First-principles data

PtPd$_4$Co$_4$Fe in Pmm2, orthorhombic was studied in PET-OMat-S (machine-learned potential), where its atomic volume equals 13.4 Å³/atom.
Within PBEsol, Fe$_2$Sr$_2$BaO$_6$ in I4/mmm, tetragonal (remark: not the ground state) is found to have an atomic volume of 13.8 Å³/atom.
AlFeKH$_6$ in C2, monoclinic was studied in PBEsol, where its atomic volume equals 10.2 Å³/atom.
Sc5Sb4Te in I4/m was studied in r2SCAN, where its atomic volume equals 25.5 Å³/atom.
CuAuPt$_2$ in R-3m, rhombohedral was studied in EAM (force field), where its atomic volume equals 14.5 Å³/atom.
W in Im-3m was studied in MS2, where its atomic volume equals 15.6 Å³/atom. Experiment gives it a volume of 15.85 Å³/atom (298 K, diffraction).
Within PBEsol, Pt$_3$Co$_5$Ge$_4$ in Pm, monoclinic is found to have an atomic volume of 12.7 Å³/atom.
Ni7As2Te in I4/mmm was studied in PET-OMat-S (machine-learned potential), where its atomic volume equals 13.4 Å³/atom.